Computed values

YScFe4 (F-43m) by r2SCAN meta-GGA => incompressibility 102 GPa
α-germanium telluride, lattice parameters and atomic positions from r2SCAN+rVV10 by RPA (remark: Reuss's bound; only a stand-in for this quantity) => incompressibility 38 GPa; vs measured: bulk modulus 36.7 GPa (resonant ultrasound spectroscopy at room temperature)
Al5Fe6Ge (P2/m, No. 10) by r2SCAN meta-GGA => incompressibility 139 GPa
spinel tin nitride (Fd-3m, No. 227) by MS2 => incompressibility 182 GPa; vs measured: bulk modulus 149 GPa (γ, spinel, equation of state)